PBE gives GeSb2Se4 (I-4m2, no. 119) (remark: without LO-TO splitting) a maximum zone-center phonon frequency (no LO-TO splitting) of 128 1/cm. PET-MAD-S 1.6 (machine-learned potential) gives AlInSb2 (Cm, no. 8) an atomic volume of 25.7 Å^3/atom. PBE0 predicts that CdHgTe2 (P-4m2, no. 115) has a calculated energy band gap of 1.10 eV. r2SCAN gives rocksalt HfN (Fm-3m, no. 225) a N(E) within ~0.2 eV of E_F of 0.298 states/eV per atom. PBEsol gives SiTa (P63/mmc, no. 194) (at a pressure of 4.5 GPa) (remark: doubtful) a mean Fermi speed of 3.947 10⁵ m/s. r2SCAN predicts that NbP (I41md, no. 109) (-0.8% [110] uniaxial strain) has an elastic strain energy of 1.294 meV per atom and a σ (uniaxial, tension positive) of -3.103 GPa. mBJ predicts that Al2GaN5Sc2 (C2/m, no. 12) has a calculated energy band gap of 2.01 eV. PBE gives O2Si (C2/c, no. 15) (+0.8% (010) biaxial strain) (remark: doubtful) a harmonic average of the effective mass of holes over crystal directions of 2.497 m0. SevenNet-l3i5 (machine-learned potential) gives InNa2Pb (F-43m, no. 216) a lowest zone-centre optic mode frequency (negative when imaginary) of 54.04 1/cm. PET-OMat-S (machine-learned potential) predicts that Al2AsSb (R3m, no. 160) (+0.75% (0001) biaxial strain) has an elastic strain energy of 1.100 meV per atom and a ⟨σ_∥⟩ (tension positive) of 0.884 GPa. PBE gives AlN6Sc5 (C2/m, no. 12) (remark: doubtful: it includes the strain energy of another functional's geometry) an E_form of -2.01 eV/atom. PBE0@PBE predicts that Cl2O2W (Pmc21, no. 26) (-3% strain along [100], no Poisson relaxation) has a calculated minimum direct band gap of 3.976 eV. Measurements on unstrained Cl2O2W (Cc) find a band gap of 2.8 eV (UV-vis diffuse reflectance). PBE gives ScSi2NbO8 (I-4m2) an a of 6.550 angstrom, a c-axis lattice parameter of 5.967 angstrom, a ρ of 4.177 g/cm^3, a nearest-neighbor distance averaged over all atoms of 1.720 angstrom, a minimum first-shell coordination distance d_min of Nb of 2.058 angstrom and a longest Nb bond length in the first coordination shell of 2.198 angstrom. PBE0@PBE gives AgLiNbO6Ta (R3, no. 146) (-1% [0001] uniaxial strain) a calculated energy band gap of 5.00 eV. PBEsol gives Al2InP3 (P3m1, no. 156) an elastic tensor component C13 of 43.93 GPa, an elastic tensor component C33 of 151.9 GPa, an elastic tensor component C44 of 35.19 GPa, a Poisson's ratio (Voigt–Reuss–Hill average) of 0.283, an empirically predicted hardness H_V of 6.077 GPa and a speed of sound (longitudinal, polycrystalline) of 6.355 km s⁻¹. r2SCAN predicts that ε-Hf3N2 (-1% (0001) biaxial strain) has an atomic volume of 13.7 Å^3/atom. GLLB-SC gives GeHf3O8 (P-4m2, no. 115) (at a pressure of 12 GPa) a calculated energy band gap of 2.97 eV. PBEsol predicts that HfO6PbSrTi (Pmmm, no. 47) (-3% (001) biaxial strain) has an atomic volume of 12.4 Å^3/atom. HSE06@PBE predicts that AlO6Rb6Tl (Cm, no. 8) has a calculated energy band gap of 2.82 eV. PBEsol gives NbO6Pb2Zr (P4/mmm, no. 123) an a of 4.091 angstrom, a c-axis lattice parameter of 8.188 angstrom, a ρ of 8.418 g/cm^3 and a nearest-neighbor distance averaged over all atoms of 2.198 angstrom. r2SCAN+D3(BJ) predicts that GeSe4Sn (P-3m1, no. 164) has an E_form of -0.28 eV/atom. r2SCAN predicts that CsNdTe2 (R-3m, no. 166) (remark: not the ground state) has a N(E) within ~0.2 eV of E_F of 1.228 states/eV per atom, a mean Fermi speed of 1.119 10⁵ m/s, a spin polarisation near the Fermi level of 98.01 % and a highest spin magnetic moment among all atomic sites of 2.950 Bohr magnetons. PBEsol predicts that Mo2O8VW (Pmmm, no. 47) has a total magnetic moment per atom of 0.00 μ_B/atom. MACE-MPA-0 (machine-learned potential) predicts that As4Cr3Mo (P2/m, no. 10) (remark: doubtful: it relaxed to a cell whose proportions differ from the given one's by over 8%) has a modulus of rigidity (Hill average) of 57.89 GPa and an isotropic Young's modulus in the Voigt–Reuss–Hill (VRH) scheme of 144.6 GPa.